Calculated properties

Crystal & Symmetry & System & Method & Remark & V/N [Å³ per atom] & measured \\
\hline
K2WCuF6 (potassium tungsten copper fluoride) & Fm-3m & - & GGA-PBEsol & - & 15.0 & - \\
WO3 (tungsten oxide) & Pm-3m & +1% equibiaxial strain in (001) & PET-OMat-S (machine-learned potential) & - & 14.6 & unstrained WO3 (P21/c): volume 13.22 Å³/atom (diffraction) \\
ScAl3C3 (scandium aluminum carbide) & P6_3/mmc & uniaxial strain ε = +0.5% along [0001] & CHGNet 0.3.0 (machine-learned potential) & - & 11.8 & unstrained ScAl3C3 (P63/mmc): volume 11.68 Å³/atom (diffraction) \\
Zr4ZnGeC2 & P-6m2 & - & GGA-PBE & - & 16.8 & - \\
trigonal Te & P3_121 & - & PBE+D3(BJ)+SOC & - & 32.7 & volume 33.77 Å³/atom (diffraction) \\
Ga4AlP4As & Imm2 & +0.8% equibiaxial strain in (001) & PET-OMat-S (machine-learned potential) & - & 21.6 & - \\
TiTa3NbC5 (titanium tantalum niobium carbide) & R3m & +2.25% equibiaxial strain in (10-10) & GGA-PBE & - & 11.4 & - \\
2H-SiC & P63mc & +1% biaxial strain in the (0001) plane & EDIP (force field) & - & 10.5 & unstrained SiC (P63mc): volume 10.34 Å³/atom (diffraction) \\
Ba2ZnB6O12 & R-3 & - & SevenNet-0 (machine-learned potential) & - & 12.0 & Ba2ZnB6O12 (P-1): volume 12.31 Å³/atom (diffraction) \\
intermetallic AgCuAl2 & R3m & +2% equibiaxial strain in (11-20) & GGA-PBE & - & 15.9 & - \\
ordered Na0.5Li0.5S & P6_3/mmc & uniaxial strain ε = -0.8% along [1-100] & GGA-PBEsol & - & 19.0 & - \\
ZrSi2N4 & Pm & uniaxial strain ε = -1% along [100] & GFN1-xTB (tight binding) & - & 12.6 & - \\
Mo2Si5C7 & R3m & at 4 GPa & GFN1-xTB (tight binding) & - & 11.8 & - \\
Ga2TaNbN4 (gallium tantalum niobium nitride) & P3m1 & P3m1-ordered, unlike-pair fraction 20% & MACE-MPA-0 (machine-learned potential) & - & 13.0 & - \\
TaMoSn2S8 (tantalum molybdenum tin sulfide) & Pmm2 & - & LDA & - & 19.9 & - \\
Cu2O & Pn-3m & - & PET-OMAD-S+D3(BJ) (machine-learned potential) & - & 12.2 & volume 12.97 Å³/atom (diffraction) \\
GaAl2P3 (gallium aluminum phosphide) & P3m1 & - & GGA-PBE & - & 20.9 & - \\
ilmenite-type CoMnO3 & - & +1.6% equibiaxial strain in (0001) & MACE-MPA-0 (machine-learned potential) & not the ground state & 10.6 & - \\
ordered InP0.4As0.6 & R3m & +1.5% equibiaxial strain in (11-20) & GGA-PBEsol & - & 27.6 & - \\
intermetallic PtCu5 & Cmmm & uniaxial strain ε = +2% along [001] & GGA-PBEsol & - & 12.2 & - \\
NaLiBa6N2 (sodium lithium barium nitride) & P-6m2 & +3% equibiaxial strain in (0001) & RPBE & - & 43.9 & - \\
TaVN2 (tantalum vanadium nitride) & Imm2 & uniaxial strain ε = -3% along [010] & GGA-PBEsol & - & 9.5 & - \\
C15 ZrMo2 & Fd-3m & uniaxial strain ε = +1.6% along [110] & GGA-PBEsol & - & 17.9 & unstrained ZrMo2 (Fd-3m): volume 17.92 Å³/atom (diffraction) \\
rock-salt CsCl & Fm-3m & - & PET-OMAD-S (machine-learned potential) & - & 40.9 & volume 43.24 Å³/atom (diffraction) \\
Cu2NI & I-4m2 & - & LDA & - & 18.6 & - \\
SrZn2As2 (strontium zinc arsenide) & P-3m1 & - & GGA-PBE & - & 23.0 & - \\
HfVO4 (hafnium vanadium oxide) & Cmmm & uniaxial strain ε = +1.5% along [001] & GGA-PBEsol & - & 11.1 & - \\
intermetallic BiPd & Pm-3m & - & GGA-PBE & - & 21.7 & BiPd (P63/mmc): volume 22.04 Å³/atom (diffraction) \\
K2V2O3F2 & C2/m & - & PBE+U & - & 18.8 & - \\
intermetallic Pd2Cu3 & P4/mmm & - & PET-OMat-S (machine-learned potential) & - & 13.3 & - \\
Cu3TaSe2S2 & Cmm2 & - & GGA-PBE & - & 22.4 & - \\
LaGeNO2 & I2_12_12_1 & - & r²SCAN & - & 11.6 & - \\